Simulation summary

Q: What does r²SCAN+rVV10 give for La$_{8}$P$_{3}$OSe$_{4}$ (R$\bar{3}$m, no. 166)?
A: The V/N is 26.5 Å³ per atom.

Q: What does r2SCAN give for CdNpO$_{4}$ (Cmmm, no. 65)?
A: The V/N is 14.0 Å³ per atom.

Q: What does r2SCAN give for NiRhAl2 (P4/mmm)?
A: The V/N is 12.6 Å³ per atom.

Task: estimate the r2SCAN result for CuMgScSe3 (Cmcm).
Answer: V/N 20.2 Å³ per atom

Task: estimate the r²SCAN+rVV10 result for CaICl (C2/m).
Answer: V/N 34.2 Å³ per atom

Task: estimate the r2SCAN result for Ca$_{2}$Au$_{2}$In (Immm, no. 71).
Answer: V/N 24.6 Å³ per atom

Task: estimate the r2SCAN result for HfTiGaC (P$\bar{3}$m1, no. 164).
Answer: V/N 15.0 Å³ per atom

Q: What does r2SCAN give for Ag$_{2}$RhV$_{2}$S$_{6}$ (P$\bar{1}$, no. 2)?
A: The V/N is 19.9 Å³ per atom.

Task: estimate the r²SCAN+rVV10 result for C$_{14}$H$_{16}$N$_{2}$OS (P2$_{1}$, no. 4).
Answer: V/N 9.5 Å³ per atom

Task: estimate the r2SCAN result for Nb3Al2C (P4132).
Answer: V/N 14.9 Å³ per atom

Task: estimate the r2SCAN result for Co$_{3}$Ni$_{12}$Ir (P4/mmm, no. 123).
Answer: V/N 10.9 Å³ per atom

Q: What does r2SCAN give for NiMnPdS4 (Imma)?
A: The V/N is 16.7 Å³ per atom.

Q: What does r2SCAN give for orthorhombic BaSi2 (Pnma)?
A: The V/N is 29.5 Å³ per atom.
In experiments on BaSi2 (Pnma), the volume is 29.03 Å³/atom (diffraction).

Task: estimate the r2SCAN result for Sc$_{4}$CO (Imma, no. 74).
Answer: V/N 16.3 Å³ per atom

Task: estimate the r2SCAN result for Sc$_{6}$MgIr$_{5}$ (Immm, no. 71).
Answer: V/N 17.1 Å³ per atom

Task: estimate the r2SCAN result for Rh$_{6}$CuZn (C2/m, no. 12).
Answer: V/N 13.4 Å³ per atom

Task: estimate the r²SCAN+U result for Ag$_{6}$NiF$_{8}$ (R$\bar{3}$, no. 148).
Answer: V/N 13.6 Å³ per atom

Q: What does r²SCAN+U give for CsCeP$_{4}$O$_{12}$ (P2$_{1}$, no. 4)?
A: The V/N is 16.3 Å³ per atom.

Task: estimate the r²SCAN+rVV10 result for Tl$_{4}$ScPu$_{3}$S$_{8}$ (R$\bar{3}$m, no. 166).
Answer: V/N 25.9 Å³ per atom

Task: estimate the r2SCAN result for CoPt$_{3}$Ge$_{4}$ (Pm, no. 6).
Answer: V/N 15.6 Å³ per atom

Task: estimate the r²SCAN+rVV10 result for CrSnTe$_{3}$ (R$\bar{3}$, no. 148).
Answer: V/N 29.4 Å³ per atom

Q: What does r2SCAN give for Li$_{2}$GaAlSe$_{4}$ (I$\bar{4}$, no. 82)?
A: The V/N is 23.3 Å³ per atom.

Task: estimate the r²SCAN+U result for Ce2(SeO3)3 (Pnma).
Answer: V/N 15.1 Å³ per atom

Q: What does r2SCAN give for Hf$_{6}$CoP$_{2}$ (P$\bar{6}$2m, no. 189)?
A: The V/N is 17.8 Å³ per atom.

Task: estimate the r2SCAN result for GaZrF$_{5}$ (P2$_{1}$/c, no. 14).
Answer: V/N 14.3 Å³ per atom

Task: estimate the r2SCAN result for LaHfIn6 (P4/mmm).
Answer: V/N 24.5 Å³ per atom

Q: What does r2SCAN give for Y$_{4}$Se$_{7}$ (P$\bar{4}$2m, no. 111)?
A: The V/N is 24.1 Å³ per atom.

Task: estimate the r²SCAN+rVV10 result for RhV2S6 (C2/m).
Answer: V/N 17.2 Å³ per atom

Task: estimate the r²SCAN+rVV10 result for NaLa$_{2}$PaS$_{6}$ (R3, no. 146).
Answer: V/N 27.1 Å³ per atom

Q: What does r2SCAN give for GaSn$_{5}$ (Cmmm, no. 65)?
A: The V/N is 25.8 Å³ per atom.

Task: estimate the r²SCAN+U result for UCm$_{3}$O$_{7}$ (Cmcm, no. 63).
Answer: V/N 15.2 Å³ per atom

Q: What does r2SCAN give for Cs$_{2}$PbHgF$_{6}$ (Fm$\bar{3}$m, no. 225)?
A: The V/N is 20.8 Å³ per atom.